Simulation summary

rhombohedral HgMgNa2F6 (R3), -1% uniaxial strain along [1-100]
functional: DFT-PBEsol
calculated energy band gap: 3.0 eV

LaY3Sb2Se2 (Pm)
functional: DFT-r2SCAN
a: 7.419 Å
b-axis lattice constant: 4.310 Å
unit-cell parameter c: 7.466 Å
crystal density: 5.958 g/cm3
average nearest-neighbour interatomic distance: 2.988 Å
conventional-cell β: 109.5 °

monoclinic Au3Li2CsBr6 (C2/m)
functional: DFT-r2SCAN
V/N: 33 Å³/atom

cubic ZnAgGe (F-43m)
functional: DFT-HSE06
incompressibility: 71 GPa

cubic ZnO (F-43m), -1.2% uniaxial strain along [001]
functional: DFT-r2SCAN
strain energy: 0.290 meV per atom
uniaxial stress σ (positive in tension): -0.642 GPa

orthorhombic BiAg6Sb (Pmm2)
functional: DFT-PBEsol
incompressibility: 92 GPa

tetragonal ZnAgLi2 (P4/mmm), at 6 GPa
functional: vdW-DF2
remark: doubtful: it relaxed to a cell whose proportions differ from the given one's by over 8%; without LO-TO splitting
highest Γ-point phonon frequency: 388 cm^-1

K4SSe (C2/m), on the lattice of Tl4SSe
functional: DFT-HSE06
calculated minimum vertical band gap: 1.908 eV

tetragonal Cd3SrS4 (P4/mmm)
functional: LC-ωPBE
calculated minimum vertical band gap: 6.778 eV

rhombohedral ZnHg3CdS5 (R3m), at 1 GPa
functional: DFT-PBEsol
lowest ω_opt(Γ) (< 0 if imaginary): 19.49 cm^-1

orthorhombic PdPtTa2 (Cmmm), +1.5% biaxial strain in the (001) plane
functional: BLYP
V/N: 18 Å³/atom

monoclinic Ir3Ru2NiSc6 (C2/m)
functional: DFT-HSE06
mean density of states in a window of roughly ±0.4 eV centred on EF: 0.272 states/eV per atom

B3 AlSb, +2% biaxial strain in the (111) plane
functional: PBEsol+SOC
V/N: 30 Å³/atom
observed: unstrained AlSb (F-43m): volume = 28.86 Å³/atom (diffraction)

trigonal Al2Ga2P3Sb (P3m1)
functional: DFT-r2SCAN
lowest ω_opt(Γ) (< 0 if imaginary): 49.68 cm^-1

hexagonal ZnPtSr (P-6m2)
functional: mBEEF
formation energy from the elements: -0.7 eV per atom

BaCaCu (I4mm)
functional: DFT-PBEsol
V/N: 32 Å³/atom